First-principles data

Formula & Symmetry & Case & Theory & Remark & Result & observed \\
\hline
PdTi7Ge16O48 & P2 & (110) surface & DFT (r2SCAN) & - & surface energy γ 0.7 J m-2 & - \\
pyrite-type PtAs$_{2}$ & - & (201) surface & DFT (r2SCAN) & may be polar & surface energy γ 1.5 J m-2 & - \\
Si5O(PO4)6 & R-3 & - & r²SCAN+rVV10 & - & volume 12 Å³ per atom & - \\
TiSi2O6 & Cc & (101) surface & DFT (r2SCAN) & - & surface energy γ 0.9 J m-2 & - \\
FeMgSi2N4(10-1) slab & P21 & slab: large & the study of adsorption in HSE06 (starting from r²SCAN's structures) & - & adsorption energy E$_{ads}$ of CO calculated with the HSE06 hybrid functional -0.63 eV & - \\
Hf$_{2}$W$_{3}$Re & R$\bar{3}$m, no. 166 & (10$\bar{1}$1) surface & DFT (r2SCAN) & - & surface energy γ 3.4 J m-2 & - \\
L12 TiAl$_{3}$ & Pm$\bar{3}$m, no. 221 & - & DFT (r2SCAN) & - & crystallographic density D$_{x}$ 3.45 g cm⁻³; energy relative to competing phases 33 meV per atom; cohesive energy of the solid 4.27 eV/atom; electronic density of states at the Fermi level N(E$_{F}$) 0.55 per eV per atom & TiAl3 (I4/mmm): density 3.4 g/cm³ \\
Hf2Zr3Ge5 & R-3m & - & DFT (PBEsol) & - & bulk modulus K 122 GPa & - \\
NaSrCu$_{2}$ScTiS$_{6}$ & P2$_{1}$, no. 4 & - & r²SCAN+rVV10 & - & crystallographic density D$_{x}$ 3.85 g cm⁻³; energy relative to competing phases 18 meV per atom; cohesive energy of the solid 4.79 eV/atom & - \\
K$_{2}$W$_{7}$N$_{12}$ & P$\bar{3}$1m, no. 162 & - & DFT (r2SCAN) & - & volume 12 Å³ per atom & - \\
RbAl3SnAs4 & P3m1 & - & hybrid DFT (HSE06) & - & computed smallest direct band-gap energy E$_{g}$,dir 1.62 eV & - \\
In2Se2S & R-3m & - & r²SCAN+rVV10 & - & heat of formation -0.7 eV/atom & - \\
Ta$_{2}$AlC & R$\bar{3}$m, no. 166 & neutral aluminum vacancy, Al-rich chemical potentials & DFT (r2SCAN) & - & formation enthalpy 2.4 eV & - \\
ErPt$_{3}$ & Pm$\bar{3}$m, no. 221 & - & DFT (r2SCAN) & - & bulk modulus K 197 GPa & - \\
rhombohedral Tm$_{2}$(CN$_{2}$)$_{3}$ & - & - & a fit to the RPA's screening (on r²SCAN's bands) & - & range-separation parameter μ 1.26 Å⁻¹ & - \\
Au$_{3}$Ti$_{10}$N$_{9}$ & P$\bar{3}$m1, no. 164 & - & DFT (r2SCAN) & - & heat of formation -1.6 eV/atom & - \\
ZnMoTeO6 & P21212 & - & hybrid DFT (HSE06) & - & heat of formation -1.5 eV/atom & - \\
Ru$_{15}$RhSi$_{16}$ & Fm$\bar{3}$m, no. 225 & - & DFT (r2SCAN) & - & magnetization M 0.0 Bohr magnetons per atom & - \\
Ti2PTe2 & P63/mmc & - & r²SCAN+rVV10 & - & volume 22 Å³ per atom & - \\
Fe$_{2}$MnGe & P2$_{1}$/m, no. 11 & - & DFT (r2SCAN) & - & crystallographic density D$_{x}$ 7.76 g cm⁻³; cohesive energy of the solid 4.19 eV/atom; electronic density of states at the Fermi level N(E$_{F}$) 0.523 per eV per atom & - \\
K$_{16}$Mg$_{15}$AlTe$_{16}$SCl$_{15}$ & P1, no. 1 & - & r²SCAN+rVV10 & - & volume 30 Å³ per atom & - \\
orpiment (As$_{2}$S$_{3}$) & - & - & r²SCAN+rVV10 & - & heat of formation -0.2 eV/atom & formation enthalpy -91.61 kJ/mol (298 K, fluorine bomb calorimetry) \\
WPt & R$\bar{3}$m, no. 166 & - & DFT (r2SCAN) & - & bulk modulus K 309 GPa & - \\
CrSi$_{11}$O$_{25}$ & P2, no. 3 & - & hybrid DFT (HSE06) & - & computed VBM–CBM gap 2.5 eV & - \\
Mn$_{2}$Si$_{3}$O(PO$_{4}$)$_{6}$ & R$\bar{3}$, no. 148 & - & r²SCAN+U & - & highest magnetic moment on any atom 2.56 μB; magnetization 0.00 T; energy of the lowest non-ferromagnetic order relative to the ferromagnetic state -4 meV per magnetic atom & - \\
spinel HgIn$_{2}$S$_{4}$ & - & - & DD-r²SCANH with spin-orbit coupling & - & computed VBM–CBM gap 1.6 eV & band gap 2.0 eV (spinel, 300 K, direct, optical) \\
Zn$_{4}$Mn$_{3}$Ti$_{3}$O$_{16}$ & R32, no. 155 & - & hybrid DFT (HSE06) & - & highest magnetic moment on any atom 2.55 μB; magnetization 0.00 T; energy of the lowest non-ferromagnetic order relative to the ferromagnetic state -2 meV per magnetic atom & - \\
CaUO$_{4}$ & Cmmm, no. 65 & - & hybrid DFT (HSE06) & - & computed smallest direct band-gap energy E$_{g}$,dir 3.83 eV & - \\
CsBiO2 & Pbcm & - & r²SCAN+rVV10 & - & bulk modulus K 18 GPa & - \\
Ta3Ni2Si & Fd-3m & - & DFT (r2SCAN) & - & average energy of a set of vacancies 2.32 eV & - \\
Al$_{4}$BiSb$_{3}$ & I$\bar{4}$2m, no. 121 & - & r²SCAN+rVV10 & - & heat of formation -0.2 eV/atom & - \\
K$_{3}$Sc$_{4}$Te$_{8}$ & C2/m, no. 12 & - & r²SCAN+rVV10 & - & magnetization M 0.0 Bohr magnetons per atom & - \\